Formula	Space group	Case	Method	Theoretical E_g^dir [eV]	observed
orthorhombic magnesium lead zinc sulfide (MgPbZnS3)	#44	-	PBE0@PBE	2.982	-
tetragonal cesium tantalum niobium oxide (Cs3TaNb2O9)	#99	-	HSE06@PBE	4.277	-
trigonal lanthanum bismuth scandium oxide (LaBiSc2O6)	#156	external pressure of 2.5 GPa	LAK	2.619	-
orthorhombic NaRbGeAs2	#46	-	HSE06@PBE	1.411	-
SnGeSeS3	P1	-0.5% uniaxial strain along [001]	r2SCAN	2.208	-
hexagonal BN	#187	-	HSE06@PBE	5.801	BN (hexagonal (layered), P63/mmc): smallest direct gap 6.42 eV (film, 300 K, photocurrent excitation spectroscopy)
LaYTaNbO8	P2	+1.5% biaxial strain in the (001) plane, other dimensions held	PBE	3.761	-
rhombohedral MoS2	-	external pressure of 6 GPa	WC	1.793	-
CuPt-ordered GaInAs2	-	-	PBEsol0	1.045	Ga0.5In0.5As (alloy, F-43m): band gap 0.75 eV
orthorhombic GeSi2O6	#21	-	WC	4.840	-
rhombohedral magnesium scandium aluminum oxide (MgScAlO4)	#160	+1% (0001) biaxial strain	RPBE	4.359	-
tetragonal zirconium hafnium oxide (ZrHfO4)	#115	-	PBEsol	4.348	-
Ba3WO6	Fm-3m	-	HSE06@PBE	4.368	-
CsCl-type TlBr	-	-	B3PW91	3.072	smallest direct gap 3.05 eV (optical)
tetragonal lanthanum yttrium aluminum oxide (LaYAl2O6)	#123	external pressure of 3 GPa	HSE06@PBE	5.361	-
tetragonal hafnium zirconium oxide (HfZr3O8)	#115	+0.8% (110) biaxial strain	PBEsol	4.108	-